Calculated properties

We ran DFT (LDA) on AgAuCu4 in C2/m, no. 12 (-0.5% uniaxial strain along [010]) and found that its theoretical band-gap energy is 0.00 eV.
We ran DFT-HSE06 on Fr3YLu2S6 in C2/m, no. 12 (at 2 GPa) and found that its theoretical band-gap energy is 2.90 eV.
When La4RhAg3 in Pmm2, no. 25 is calculated with DFT-HSE06, the theoretical band-gap energy is 0.00 eV.
We ran DFT-HSE06 on AgGaO2 in Pna21, no. 33 and found that its theoretical band-gap energy is 1.83 eV. As measured, AgGaO2 (Pna21) has a band gap of 2.19 eV (powder).